[the RPA on formation and cohesion (on r²SCAN's orbitals)] B5C36N5 (P1): energy of formation from the elements within the RPA = -0.23 eV per atom, RPA cohesive energy = 6.92 eV per atom
[the RPA on formation and cohesion (on r²SCAN's orbitals)] anti-Ruddlesden–Popper As2Ba4O: energy of formation from the elements within the RPA = -1.74 eV per atom, RPA cohesive energy = 3.93 eV per atom
[the RPA on formation and cohesion (on r²SCAN's orbitals)] GaN5NaScZr2 (P3m1, #156) (remark: from hcp Zr): energy of formation from the elements within the RPA = -1.39 eV per atom
[the RPA on formation and cohesion (on r²SCAN's orbitals)] Sc5Pt2Bi (I4/mcm): energy of formation from the elements within the RPA = -0.90 eV per atom, RPA cohesive energy = 5.07 eV per atom
[the RPA on formation and cohesion (on r²SCAN's orbitals)] Mg2PdPt (I4/mmm, #139): energy of formation from the elements within the RPA = -0.82 eV per atom, RPA cohesive energy = 3.80 eV per atom
[the RPA on formation and cohesion (on r²SCAN's orbitals)] CdI2-type Te2Zr (remark: from hcp Zr): energy of formation from the elements within the RPA = -1.01 eV per atom [lab value: formation enthalpy = -294.1 kJ/mol (powder, 298.15 K, fluorine combustion calorimetry)]
[the RPA on formation and cohesion (on r²SCAN's orbitals)] CaF6Si (R-3, #148): energy of formation from the elements within the RPA = -3.71 eV per atom, RPA cohesive energy = 5.01 eV per atom [lab value: CaF6Si (tetragonal): formation enthalpy = -2824 kJ/mol (298.15 K)]
[the RPA on formation and cohesion (on r²SCAN's orbitals)] zinc-blende CuCl (F-43m): energy of formation from the elements within the RPA = -0.63 eV per atom, RPA cohesive energy = 2.84 eV per atom [lab value: formation enthalpy = -32.5 kcal/mol (298 K), cohesive energy = 142.7 kcal/mol]
[the RPA on formation and cohesion (on r²SCAN's orbitals)] tetragonal CaCl2: energy of formation from the elements within the RPA = -2.72 eV per atom, RPA cohesive energy = 4.02 eV per atom [lab value: CaCl2 (Pnnm): formation enthalpy = -795.4 kJ/mol (298 K), cohesive energy = 290.7 kcal/mol, or 4.202 eV per atom]
[the RPA on formation and cohesion (on r²SCAN's orbitals)] H6ScY2 (Immm, #71): energy of formation from the elements within the RPA = -0.72 eV per atom, RPA cohesive energy = 3.66 eV per atom
[the RPA on formation and cohesion (on r²SCAN's orbitals)] Al4BeRh5 (P4/mmm, #123): energy of formation from the elements within the RPA = -1.04 eV per atom, RPA cohesive energy = 5.47 eV per atom
[the RPA on formation and cohesion (on r²SCAN's orbitals)] BeF2 (I-42d, #122): energy of formation from the elements within the RPA = -3.47 eV per atom, RPA cohesive energy = 5.02 eV per atom [lab value: BeF2 (phase not stated): formation enthalpy = -1027 kJ/mol (298 K), cohesive energy = 5.13 eV per atom (heats of formation)]
[the RPA on formation and cohesion (on r²SCAN's orbitals)] Al2Co (Pnma, #62) (remark: from ferromagnetic hcp Co): energy of formation from the elements within the RPA = -0.36 eV per atom
[the RPA on formation and cohesion (on r²SCAN's orbitals)] CO2 (Pbcn, #60): energy of formation from the elements within the RPA = -1.37 eV per atom, RPA cohesive energy = 5.37 eV per atom
[the RPA on formation and cohesion (on r²SCAN's orbitals)] MoCrC2 (Pmm2): energy of formation from the elements within the RPA = -0.04 eV per atom, RPA cohesive energy = 6.08 eV per atom
[the RPA on formation and cohesion (on r²SCAN's orbitals)] Y2PtGe (Amm2): energy of formation from the elements within the RPA = -1.15 eV per atom, RPA cohesive energy = 5.65 eV per atom
[the RPA on formation and cohesion (on r²SCAN's orbitals)] B6O (R-3m): energy of formation from the elements within the RPA = -0.75 eV per atom, RPA cohesive energy = 5.90 eV per atom
[the RPA on formation and cohesion (on r²SCAN's orbitals)] Al5C3N (P63mc, #186): energy of formation from the elements within the RPA = -0.54 eV per atom, RPA cohesive energy = 5.23 eV per atom
[the RPA on formation and cohesion (on r²SCAN's orbitals)] CsSb (P21/c, #14): energy of formation from the elements within the RPA = -0.58 eV per atom
[the RPA on formation and cohesion (on r²SCAN's orbitals)] GeNi2Zr (P63/mmc, #194) (remark: from hcp Zr): energy of formation from the elements within the RPA = -0.62 eV per atom
[the RPA on formation and cohesion (on r²SCAN's orbitals)] B7Mg (Imma, #74): energy of formation from the elements within the RPA = -0.16 eV per atom, RPA cohesive energy = 5.22 eV per atom
[the RPA on formation and cohesion (on r²SCAN's orbitals)] CaIn2 (P63/mmc, #194) (remark: from fcc In): energy of formation from the elements within the RPA = -0.44 eV per atom
[the RPA on formation and cohesion (on r²SCAN's orbitals)] chalcopyrite MgN2Si (I-42d, #122): energy of formation from the elements within the RPA = -1.29 eV per atom, RPA cohesive energy = 5.13 eV per atom
[the RPA on formation and cohesion (on r²SCAN's orbitals)] CaC2 (I4/mmm): energy of formation from the elements within the RPA = -0.23 eV per atom, RPA cohesive energy = 5.48 eV per atom [lab value: formation enthalpy = -59.8 kJ/mol, or -0.207 eV/atom (C11, 298 K)]